r2SCAN+SOC predicts that NbTi3CN3 in P4mm, No. 99 (using the Ti3HfCN3 cell parameters) has a density of states within about 0.2 eV of the Fermi level of 0.411 states/eV per atom. PBEsol predicts that epsilon-FeSi in P213, No. 198 (remark: without LO-TO splitting) has a highest zone-center phonon of 482 cm-1. As measured, it has a highest zone-centre phonon of 454 cm⁻¹ (cubic B20, single crystal, 4 K, far-infrared reflectivity). PBEsol predicts that HgCd3Te4 in P-43m, No. 215 (remark: doubtful: the gap is so narrow that the bands may be inverted) has a hole mass (harmonic mean over directions) of 0.063 m_e. LDA gives Mo3ZrN4 in P-6m2 (remark: doubtful: it includes the strain energy of another functional's geometry) a formation energy of -1.15 eV/atom. PBE gives Rh2AgRu in P3m1, No. 156 a volume of 14.9 Å³/atom. PBE predicts that HfTaC2 in P-3m1, No. 164 (remark: without LO-TO splitting) has a highest zone-center phonon of 629 cm-1. PBE predicts that rock-salt CsF in Fm-3m (at 1 GPa) has a computed band gap of 5.45 eV. Measurements on CsF (rock salt, Fm-3m) at ambient pressure find a band gap of 9.8 eV (mostly low-temperature values). PBEsol+D3 predicts that AlBNAs in R3m (+1.6% biaxial strain in the (10-10) plane) has an energy relative to the unstrained cell of 6.919 meV/atom and a mean in-plane stress, positive in tension of 5.669 GPa. PET-MAD-S 1.6 (machine-learned potential) gives Al3N2As in P3m1, No. 156 a volume of 13.6 Å³/atom. PBEsol gives Al2GaP3 in P3m1, No. 156 a volume of 20.4 Å³/atom. PBEsol gives Mo2Ti in I4/mmm, No. 139 a volume of 15.3 Å³/atom. r²SCAN gives NiSi2 in Fm-3m, No. 225 (under 5 GPa pressure) an electron-phonon coupling constant λ of 0.255 and an electrons' mean free path at 300 K of 15.13 nm. LAK gives Li2ClF in P4/mmm (remark: doubtful: the cell and its end members may not have kept one structure) an energy of mixing from LiCl and LiF in the Fm-3m structure of 197.9 meV/atom. GW (G0W0 from PBE) gives SnCsAs in P63mc, No. 186 (remark: doubtful: the step to a band edge, which was taken from another method's bands, may not hold here) a computed band gap of 0.29 eV. PET-OMat-S (machine-learned potential) gives Pt2AgTi in P-6m2, No. 187 an elastic constant C44 of 37.51 GPa, a Poisson's ratio (Hill average) of 0.366, a longitudinal speed of sound in a polycrystal of 3.719 km/s, a transverse speed of sound in a polycrystal of 1.709 km/s and an elastic Debye temperature of 226.5 K. PBEsol gives rock-salt HfN an electron-phonon coupling constant λ of 0.724 and an electrons' mean free path at 300 K of 6.035 nm. PBEsol gives 2H-LiNbS2 in P63/mmc (at 3 GPa) (remark: without LO-TO splitting) a highest zone-center phonon of 489 cm-1. PBE predicts that defect chalcopyrite HgGa2Te4 in I-4 has a formation energy of -0.30 eV/atom. r²SCAN gives NiMo3 in Pm-3m, No. 221 a volume of 14.3 Å³/atom. PBEsol predicts that GaBPSb in P3m1 (+4.5% biaxial strain in the (0001) plane) (remark: doubtful) has a strain normal to the (0001) plane of -0.840 %. PBE gives B2 PdBe in Pm-3m, No. 221 a density of states within about 0.2 eV of the Fermi level of 0.417 states/eV per atom and a mean Fermi velocity of 6.013 10⁵ m/s. PET-OMAD-S (machine-learned potential) gives L12 Pd3Au in Pm-3m a volume of 15.1 Å³/atom. LDA gives Ni2YB2C in I4/mmm, No. 139 ((001) in-plane biaxial strain of -3%) a density of states within about 0.2 eV of the Fermi level of 0.460 states/eV per atom, an energy relative to the unstrained cell of 21.87 meV/atom and a mean in-plane stress, positive in tension of -12.46 GPa. PET-OMat-S (machine-learned potential) gives NbSiC2 in P3m1 a shear modulus (Hill average) of 75.62 GPa, a Young's modulus (Hill average) of 199.6 GPa, an elastic constant C11 of 332.8 GPa, an elastic constant C12 of 126.1 GPa, an elastic constant C13 of 86.70 GPa and an elastic constant C33 of 397.1 GPa.